Calculated properties

compound & space group & system & functional & remark & result & measured \\
\hline
BeMg$_3$N$_6$P$_2$ & P1 & - & PET-OMAD-S (machine-learned potential) & - & polycrystalline transverse sound velocity 5.485 km s⁻¹; Debye temperature from elastic constants 840.9 K & - \\
LaO$_4$Ta & I4$_1$/amd & - & DFT-PBEsol & - & theoretical bandgap 4.40 eV & - \\
AsGaIn$_2$P$_2$ & Imm2 & - & DFT-PBEsol & without LO-TO splitting & highest phonon wavenumber at q = 0 (without LO–TO splitting) 352 1/cm & - \\
AsCsMg$_2$NaP & Imm2 & - & DFT-PBEsol & - & v$_L$ (polycrystal) 3.509 km s⁻¹; polycrystalline transverse sound velocity 1.981 km s⁻¹; Debye temperature from elastic constants 217.7 K & - \\
Sn2SiS3Se3 & P3m1 & - & r²SCAN+D3(BJ) & without LO-TO splitting & highest phonon wavenumber at q = 0 (without LO–TO splitting) 463 1/cm & - \\
As$_3$Sb$_3$Sn$_2$ & Fmm2 & - & DFT-HSE06 & doubtful: the cell and its end members may not have kept one structure & formation energy referenced to the Pmm2 phases of SnSb$_3$ and SnAs$_3$ -12.18 meV atom⁻¹ & - \\
Al$_4$AsSb$_3$ & P$\bar{4}$m2 & - & DFT (LDA) & - & formation enthalpy -0.23 eV atom⁻¹ & - \\
CaPtAs & P-6m2 & - & DFT-r2SCAN & doubtful & average electron speed at the Fermi level 6.428 10⁵ m/s & - \\
AgHf & P2$_1$/m & on the lattice of HfPd & optB86b-vdW & - & average DOS within approximately ±0.2 eV of the Fermi level 0.987 states/eV per atom; average electron speed at the Fermi level 2.664 10⁵ m/s & - \\
K$_3$ORb$_3$S$_2$ & Fmm2 & - & DD-RSH-CAM & - & theoretical bandgap 3.55 eV & - \\
Mn2CuGe & P4/mmm & - & rSCAN & - & theoretical bandgap 0.00 eV & - \\
HgSeTeZn & Cm & - & DFT-PBEsol & - & average nearest-neighbor distance at the 4-coordinate Zn site 2.578 Å & - \\
Ru$_3$SiZn$_2$ & Cmmm & - & DFT-r2SCAN & without LO-TO splitting & highest phonon wavenumber at q = 0 (without LO–TO splitting) 382 1/cm & - \\
CrNb$_3$Ru$_4$ & Im$\bar{3}$m & - & DFT-r2SCAN & - & minimum optical phonon frequency ω$_{min}$ at the Γ point (imaginary modes negative) 69.09 1/cm & - \\
CoCuPd$_8$ & Cmmm & - & DFT-r2SCAN & - & total magnetic moment per atom 0.46 μB per atom & - \\
F$_6$Mn$_2$Sr & P$\bar{3}$1m & - & BEEF-vdW & - & conduction-band effective mass 0.55 mₑ & - \\
Be$_4$CdTe$_5$ & I$\bar{4}$m2 & +1.6% uniaxial strain along [001], other dimensions held & GFN1-xTB (tight binding) & without LO-TO splitting & highest phonon wavenumber at q = 0 (without LO–TO splitting) 622 1/cm & - \\
ZrS2 & R-3m & +2% biaxial strain in the (0001) plane, other dimensions held & MACE-MPA-0+D3(BJ) (machine-learned potential) & - & E$_{strain}$ 9.466 meV atom⁻¹; mean in-plane stress σ$_∥$ (positive = tensile) 3.171 GPa & - \\
BN & F$\bar{4}$3m & -1.2% uniaxial strain along [001] & Hartree-Fock & - & theoretical E$_g$ (direct) 19.28 eV & BN (hexagonal layered, P63/mmc): smallest direct gap 6.36 eV (film, 300 K, photocurrent excitation spectroscopy) \\
BiInSe$_3$ & R3m & at 3 GPa & MGGAC & - & theoretical bandgap 1.17 eV & BiInSe3 (alloy, R-3m): band gap 0.85 eV (film, optical) \\
AsRhTe & P2$_1$3 & - & DFT-PBEsol & - & minimum optical phonon frequency ω$_{min}$ at the Γ point (imaginary modes negative) 98.80 1/cm; signed birefringence (n$_ε$ − n$_ω$) 0.000 & - \\
CaSi$_2$Y & Amm2 & - & DFT-PBEsol & - & average DOS within approximately ±0.2 eV of the Fermi level 0.560 states/eV per atom; average electron speed at the Fermi level 3.450 10⁵ m/s; G$_{Hill}$ 54.16 GPa; VRH Young's modulus 131.1 GPa; direction-averaged ω$_p$ 3.214 eV; bulk resistivity × MFP, directional mean 19.40 10⁻¹⁶ Ω m² & - \\
LiFeF6 & R-3 & - & rVV10+U & - & highest spin magnetic moment among all atomic sites 2.658 Bohr magnetons & - \\
HgNa$_2$Se$_2$ & I4/mmm & -0.8% biaxial strain in the (001) plane & MN15 & - & theoretical E$_g$ (direct) 3.601 eV & - \\